At the optB86b-vdW level, the (001) surface plane of Nb (niobium) (11.6 Å film) shows a work function Φ of 3.79 eV. As measured, it has a work function of 4.02 eV (bcc, single crystal, (001) face).
According to PET-MAD-S 1.6 (machine-learned potential), Al2AsSb(11-20) (P3m1, no. 156) (10.4 Å film) has an E_surf of 0.59 J/m².
According to r2SCAN meta-GGA, B_Si (site 1 of 2) in GeMg4N8Si2Sn (P1, no. 1) (1 in 4) has a calculated widest band gap in the vicinity of the Fermi level of 2.608 eV and a calculated HOMO-LUMO gap of 0.497 eV.
According to TPSS, In substituting for Sn (4-fold site) in SnCSi (P3m1) (1 in 8) (remark: doubtful: it includes the strain energy of another functional's geometry) has a substitution energy of 0.40 eV.
At the DFT (PBEsol) level, hcp cobalt(0001) (17.8 Å film) shows a magnetic moment of 1.59 μB per atom.
According to RPBE, fluorite cadmium fluoride(111) (Fm-3m, no. 225) (15.8 Å film) (remark: doubtful: it includes the strain energy of another functional's geometry) has an E_surf of 0.15 J/m².
At the revPBE+D3(BJ) level, B1 gallium nitride(001) (8.5 Å film) shows a calculated direct band gap of 1.906 eV. Measurements on bulk GaN (wurtzite, P63mc) find a band gap of 3.39 eV (298 K).
At the DFT (PBEsol) level, Mn_Ti in ZrTiN2 (zirconium titanium nitride) (P4/mmm, no. 123) (1 in 8) shows an electronic density of states near the Fermi level (within about 0.4 eV) of 0.406 states/eV per atom, a degree of spin polarisation around E_F of 3.44 %, a M_tot per cell of 4.284 μB and a maximum local spin moment of 3.831 μB.
At the MACE-MPA-0 (machine-learned potential) level, fluorite-type PtAl2 (Fm-3m) shows a formation enthalpy of -0.90 eV per atom. In experiments on it, the formation enthalpy is -252 kJ/mol (quoted from the de Boer and Pretorius compilations).
According to HSE06@PBE, SSe5Zr3 (Cm, no. 8) has a calculated electronic band gap of 0.96 eV.
At the r2SCAN meta-GGA level, AsNbPTa(010) (Imm2, no. 44) (3.4 Å film) shows an electron affinity χ of 4.81 eV.
At the optB88-vdW level, the (100) surface of CoPd (Pmmn) (7.9 Å film) shows a magnetic moment of 1.10 μB per atom.
According to GFN1-xTB (tight binding), CGe3Si2 (P3m1, no. 156) has an electronic density of states near the Fermi level (within about 0.4 eV) of 0.149 states/eV per atom.
At the DFT-LDA level, CNTi2(110) (P4/mmm, no. 123) (10.6 Å film) (remark: doubtful: it includes the strain energy of another functional's geometry) shows an E_surf of 1.86 J/m².
At the r2SCAN meta-GGA level, the (110) surface plane of Al (aluminum) (7.1 Å film) (remark: doubtful: it includes the strain energy of another functional's geometry) shows an E_surf of 1.06 J/m². As measured, Al (Fm-3m) has a mean surface energy of 0.98 J/m² (crystal-vapor).
At the DFT (PBEsol) level, GeIrPtSi(100) (Pmn21, no. 31) (7.2 Å film) shows an E_surf of 1.92 J/m².
According to r2SCAN+rVV10, Sc_W (site 1 of 3) in S4Se4TaW3 (P3m1, no. 156) (1 in 9) has an electronic density of states near the Fermi level (within about 0.4 eV) of 0.306 states/eV per atom.
According to DFT (PBEsol), a slab cut parallel to the (100) plane of PdNiGe2 (palladium nickel germanide) (about 9 Å thick (on the ordered crystal's own axes)) has an electronic density of states near the Fermi level (within about 0.2 eV) of 0.490 states/eV per atom.
According to DFT (PBEsol), the (001) surface of marcasite FeTe2 (Pnnm) (3.9 Å film) (remark: doubtful) has an electronic density of states near the Fermi level (within about 0.2 eV) of 0.968 states/eV per atom.
At the HSE06@PBE level, the (11-20) surface of NaBiTe2 (R-3m) (6.8 Å film) shows an IP of 4.87 eV.
According to PET-OMat-S (machine-learned potential), the (11-20) surface of Sn2GeSi (R3m) (6.4 Å film, hydrogen-capped) has a surface energy γ relative to the bulk crystal and gas-phase H2 of 0.104 J/m².
At the PBE+D3(BJ) level, the (11-20) surface plane of CaCd2P2 (calcium cadmium phosphide) (P-3m1, no. 164) (4.3 Å film) shows an IP of 4.66 eV.
At the PBE+D3(BJ) level, Cl_Se (next to 3 Ga) in GaIn3S2Se2 (P3m1, no. 156) (under -3% of biaxial strain in the (0001) plane, 12.5% Cl) shows a cell length a of 3.770 Å, a lattice constant c of 16.59 Å, a ⟨d⟩ from the doped site to its 3 NNs of 2.589 Å and a ΔV_atom/V_atom of 0.324 %.
According to DFT (PBE), a 2D sheet of S9Sb8Te3 (remark: doubtful) has an IP of 5.35 eV.